DFT results

ScBi2GaO6 (space group R3), cadmium at the bismuth position (site 1 of 2), 1 in 8 by DFT-PBEsol -> theoretical maximum gap around the Fermi energy 3.053 eV, theoretical electronic gap between occupied and empty levels 0.000 eV
rock-salt ZrN (space group Fm-3m) by DFT-PBEsol -> N(E) within ~0.4 eV of EF 0.311 states/eV per atom
Cd2FeCoBr8, atomically thin sheet by DFT (LDA) -> conduction band minimum below the vacuum level 5.8 eV
Y3Al2InN6 (space group P3m1) by DFT-PBEsol -> CBM effective mass 0.22 m_0
ScInO3 (space group R-3), (10-11) surface, 13.2 Å film by DFT-HSE06 -> theoretical band gap 4.0 eV
LaMnSi (space group P4/nmm) by DFT-PBE -> lattice parameter a 4.009 Å, length of lattice vector c 7.801 Å [observed: a = 4.181 Å]
SD-Li2PNO2, tin at the phosphorus position, 1 in 6 by DFT-PBEsol -> net spin magnetic moment per cell 1 μ_B, maximum spin magnetic moment on a single atom 0.186 μ_B
Ti5Te4 (space group I4/m), (0 0 1)-oriented surface, 3.7 Å film by optB88-vdW (remark: doubtful: it includes the strain energy of another functional's geometry) -> E_surf 1.0 J/m^2